Within r2SCAN meta-GGA, AgAu4CuSn6 (R3, No. 146) is found to have a V/N of 22.3 Å³/atom.

Al4NP3 (P-43m, No. 215) was studied in PET-OMat-S (machine-learned potential), where its V/N equals 17.7 Å³/atom.

Within PET-OMAD-S (machine-learned potential), Br5CsIRbSn (Imm2, No. 44) is found to have a V/N of 35.8 Å³/atom.

CdHg4S5 (I-4m2, No. 119) was studied in DFT (PBE), where its V/N equals 26.8 Å³/atom.

When BiKS2 (R-3m) is measured, the volume is 27.18 Å³/atom (293 K, diffraction). BiKS2 (R-3m, No. 166) was studied in DFT (PBE), where its V/N equals 27.9 Å³/atom.

Within DFT (PBE), NbO5Ta (P2/m, No. 10) is found to have a V/N of 17.8 Å³/atom.

Cl6CsInLiRb (R3m, No. 160) was studied in r2SCAN meta-GGA, where its V/N equals 27.5 Å³/atom.

Within SevenNet-l3i5 (machine-learned potential), Cs2I6PbSn (P4/mmm, No. 123) is found to have a V/N of 51.0 Å³/atom.

zinc-blende AlP (F-43m, No. 216) was studied in DFT (PBE), where its V/N equals 20.9 Å³/atom.

Ca3LaSn2 (P-3m1, No. 164) was studied in PET-MAD-S 1.6 (machine-learned potential), where its V/N equals 30.6 Å³/atom.

Ge3PbSi2 (Pmn21, No. 31) was studied in PET-OMAD-S (machine-learned potential), where its V/N equals 24.2 Å³/atom.

YLuV2O8 (I-4m2) was studied in PET-MAD-S 1.6+D3(BJ) (machine-learned potential), where its V/N equals 12.9 Å³/atom.

In experiments on CsF (Fm-3m), the volume is 27.11 Å³/atom (diffraction). Within DFT (PBEsol), rock-salt CsF (Fm-3m) is found to have a V/N of 26.5 Å³/atom.

F6Li2Sn (P-31m, No. 162) was studied in r²SCAN+D3(BJ), where its V/N equals 10.5 Å³/atom.

GeMgN2 (P3m1, No. 156) was studied in RPBE, where its V/N equals 12.7 Å³/atom.

Within r2SCAN meta-GGA, TiP2O7 (P21) is found to have a V/N of 13.1 Å³/atom.